Calculated properties

NbMoNi6 (P-6m2) by vdW-DF2 => computed E_gap 0.00 eV
BiInSeTe2, sheet by GGA-PBE => average distance from each atom to its closest neighbor 2.979 angstrom, separation of the outermost nuclei along the surface normal 6.954 angstrom, lattice constant a 4.274 angstrom, average In-site bond length (6 nearest neighbors) 2.961 angstrom
TiNbSi4 (Amm2) by r²SCAN => formation energy per atom -0.47 eV/atom
TaMo2 (Fmmm) by GGA-PBE => ρ_calc 12.49 g/cc, average distance from each atom to its closest neighbor 2.727 angstrom, lattice constant a 3.205 angstrom, b 4.596 angstrom, unit-cell parameter c 13.46 angstrom, average Ta-site bond length (8 nearest neighbors) 2.794 angstrom
ordered In0.25Ga0.375Al0.375N (Pm) by r²SCAN => volume 12.0 Å³ per atom
ordered MnCd0.5Zn0.5 (P4/mmm) by PET-OMat-S (machine-learned potential) => volume 15.5 Å³ per atom
iron vanadate (FeVO4) (Cmmm), under 15 GPa by MACE-MPA-0 (machine-learned potential) => volume 9.7 Å³ per atom; vs observed: FeVO4 (Cmcm) at ambient pressure: volume = 11.86 Å³/atom (diffraction)
cuprite-type gold(I) oxide by WC => longitudinal wave speed cL in a polycrystal 3.049 km/s, shear sound speed (polycrystalline) 0.421 km/s, θD from the mean sound velocity 55.51 K
PdInAl (F-43m) by SCAN => volume 19.2 Å³ per atom
ZrW2Mo (P2/m) by GGA-PBE => lattice constant a 2.842 angstrom, b 4.589 angstrom, unit-cell parameter c 5.341 angstrom, ρ_calc 13.47 g/cc, average distance from each atom to its closest neighbor 2.763 angstrom, cell angle beta (conventional cell) 100.8 degrees
Ba2TiTaO6 (P4/mmm) by MS2 (remark: doubtful: it includes the strain energy of another functional's geometry) => formation energy per atom -3.18 eV/atom
ordered PbZr0.5Ti0.5O3 (Pmm2), (001)-plane biaxial strain: +1%, cell clamped out of plane by r²SCAN => average distance from each atom to its closest neighbor 2.045 angstrom, minimum first-shell coordination distance d_min of O 1.757 angstrom, longest O bond length in the first coordination shell 2.139 angstrom
rutile manganese(II) fluoride by LDA+U => computed E_gap 3.26 eV; vs observed: band gap = 9.0 eV (rutile)
fluorite-type SrCl2 (Fm-3m) by GGA-PBE => lowest ω_opt(Γ) (< 0 if imaginary) 126.8 1/cm, mean high-frequency relative permittivity 2.881, long-wavelength index of refraction (isotropic average) 1.697, birefringence (ne − no) 0.000; vs observed: electronic permittivity = 2.72 (fluorite, low temperature), refractive index = 1.65 (at 589 nm)
Ta2Ti2CN (Pm) by MS2 (remark: doubtful: it includes the strain energy of another functional's geometry) => formation energy per atom -0.89 eV/atom
ordered In0.5Al0.5P (P-4m2), uniaxial [001] strain of +2.4% by HSE06@PBE => computed minimum vertical band gap 2.434 eV; vs observed: In0.5Al0.5P (zincblende random alloy, F-43m): smallest direct gap = 2.6 eV (film, low-temperature optical absorption)
Ru2Co3Cu5 (P-6m2) by GGA-PBE => lattice constant a 2.605 angstrom, unit-cell parameter c 20.70 angstrom, ρ_calc 9.512 g/cc, average distance from each atom to its closest neighbor 2.550 angstrom, minimum first-shell coordination distance d_min of Cu 2.560 angstrom, longest Cu bond length in the first coordination shell 2.605 angstrom
zinc-blende SiGe (F-43m) by PBE0 => computed minimum vertical band gap 3.423 eV
molybdenum diarsenide (MoAs2) (Pa-3) by WC (remark: doubtful: the run may have ended in a false, metastable or unconverged electronic or spin state) => magnetic moment per atom 0.00 Bohr magnetons per atom
Hg2FI (I4mm) by SevenNet-0 (machine-learned potential) => lowest ω_opt(Γ) (< 0 if imaginary) -31.65 1/cm
ordered Si2.5Ge0.5C2 (Cm), +2.25% shear, axes [100] and [010] by GFN1-xTB (tight binding) => elastic strain energy 1.541 meV per atom, τ_shear 1.645 GPa
WTiO4 (Cmmm) by PET-OMat-S (machine-learned potential) (remark: doubtful: it relaxed to a cell whose proportions differ from the given one's by over 8%) => lowest ω_opt(Γ) (< 0 if imaginary) -278.5 1/cm
Na4MgAu (I422) by MS2 => average DOS within approximately ±0.2 eV of the Fermi level 0.396 states/eV per atom
ZrSiC2 (P3m1) by GGA-PBE (remark: doubtful: the cell is unstable against strain in DFT) => B0 158 GPa